crystal  symmetry  system  measured  functional  remark  result
ErThCo  P21/m, No. 11  -  -  DFT (r2SCAN)  4f moments left out  net magnetic moment μ 0.00 μB per atom
NdMgBi2  P4/nmm  no spin  -  r2SCAN+rVV10  -  bulk modulus B 50 GPa
CaCd2Se3  Imm2  -  -  r2SCAN+rVV10  -  mean atomic volume 30.4 Å3/atom
Ho6Tl2C  Fm-3m, No. 225  (100) facet  -  DFT (r2SCAN)  -  surface energy γ 1.08 J/m²
BaAg8Al4  I4/mmm, No. 139  (101) facet  -  DFT (r2SCAN)  -  surface energy γ 0.87 J/m²
scheelite-type barium molybdate  I41/a, No. 88  -  -  HSE06, on the structure from r2SCAN, of the electrons alone, at long wavelengths  -  n (HSE06) 1.807; HSE06 birefringence 0.007
In2SnS  I-42d, No. 122  (110) facet  -  r2SCAN+rVV10  -  E_vac − E_VBM 4.77 eV
In2GeS4  C2/m  -  -  DFT (r2SCAN)  -  mean atomic volume 22.4 Å3/atom
CaAl2Si6O16  P1  -  -  DFT (r2SCAN)  -  computed direct gap E_g^dir 5.27 eV
Mg4Se3S  R3m  -  -  DD-RSH-CAM with spin-orbit coupling  -  computed bandgap 4.46 eV
Cu2HgSiSe4  I-42m, No. 121  -  -  r2SCAN+rVV10  -  enthalpy of formation -0.34 eV per atom
Sc4Sb3S  Cmmm, No. 65  -  -  DFT (PBEsol)  -  enthalpy of formation -1.19 eV per atom
hcp Dy  P63/mmc  (20-21) surface  -  DFT (r2SCAN)  -  surface energy γ 1.06 J/m²
BaTi4O9 (barium tetratitanate)  Pmmn, No. 59  -  linear thermal expansion coefficient 8.7 10⁻⁶/K (300 to 1000 K)  DFT (r2SCAN)  -  r²SCAN fraction of the positive part of CTE(300 K) compensated by modes with γ_i < 0 4 %; mean linear thermal expansion coefficient at room temperature within the full quasi-harmonic approximation (r2SCAN) 8.5 ppm/K; average αK_T from 300 to 1000 K calculated with r²SCAN 4.17 MPa/K
CaAuIn2  Cmcm  -  -  the Boltzmann equation for a metal (on r2SCAN's electron-phonon coupling, with PBEsol's spin-orbit correction)  -  electron mean free path λ at room temperature (r2SCAN, with any SOC correction) 13.3 nm; r2SCAN electron-phonon resistivity at room temperature, SOC-corrected where applicable 17.34 μΩ-cm; line resistivity at 8 nm linewidth and 300 K (square cross-section, r2SCAN with any spin-orbit coupling correction) 35.9 μΩ-cm; τ_Drude(300 K) 15.0 fs; r2SCAN electrical resistivity anisotropy ratio (max/min, including any SOC correction) 1.45; ρ_ph(300 K) along the best-conducting direction (r2SCAN, SOC-corrected where applicable) 14.42 μΩ-cm
NaOCN (sodium cyanate)  R3m, No. 160  -  volume 13.93 Å³/atom (diffraction)  HSE06+D3  -  mean atomic volume 13.7 Å3/atom